Calculated properties

compound; symmetry; case; functional; volume per atom [Å3/atom]; expt.
palladium(IV) fluoride; Fdd2; biaxially strained by +1.6% in the (001) plane; PBEsol; 13; unstrained PdF4 (Fdd2): volume = 12.57 Å³/atom (diffraction)
Hg₅SSeTe₃; R3m; uniaxial strain ε = +1% along [0001]; LDA; 31; -
TiAuNiAl intermetallic; F4̄3m; -; MACE-MPA-0 (machine-learned potential); 15; -
IrRh₂Zn intermetallic; Cmmm; -; r2SCAN; 14; -
Ta₃Ti₃Ge₂Si; P6̄2m; -; r2SCAN+D3(BJ)+SOC; 16; -
rock-salt gallium(III) phosphide; Fm3̄m; -; HSE06; 17; GaP (F-43m): volume = 20.24 Å³/atom (diffraction)
Cd₂HgBeS₄ (cadmium mercury beryllium sulfide); Pmm2; -; PET-OMat-S (machine-learned potential); 23; -
Ti₂As₂TeSe; Imm2; -; PET-MAD-S 1.6 (machine-learned potential); 19; -
Be₃Cd₃S₅Se; P3m1; -; r2SCAN; 20; -
MgCdZn₄Se₄STe; P1; -; r2SCAN; 25; -
Al₃PAs₂; P3m1; biaxially strained by +0.8% in the (0001) plane; r2SCAN; 22; -
SnHfGe₂ (tin hafnium germanide); P3m1; -; HSE06; 29; -
Mg₃Te₂S; Cc; 1.5 GPa; vdW-DF3-opt2; 29; -
strontium monotelluride; P6₃/mmc; 4.5 GPa; optB88-vdW; 34; -
KIBr₂; R3̄m; -; SCAN; 36; -
BeCdO₂ (beryllium cadmium oxide); I4̄2d; 3 GPa; mBEEF; 10; -
ZrPdIn intermetallic; P6₃/mmc; -; HSE12s; 19; -
BaLu₂O₄ (barium lutetium oxide); Cmcm; -; HSE12s; 15; -
NbWCN; Amm2; -; SevenNet-0 (machine-learned potential); 11; -
PbSbO₂I; I4mm; -; r2SCAN; 22; -
Cd₂Ga₂O₅ (cadmium gallium oxide); R3m; -; r2SCAN; 13; -
MnCo₅As (manganese cobalt arsenide); P4/mmm; -; MACE-MPA-0 (machine-learned potential); 12; -
RuAsTe; P2₁/c; -; r2SCAN; 20; -
BaAgZnGa₂ intermetallic; I4̄m2; -; r2SCAN+SOC; 23; -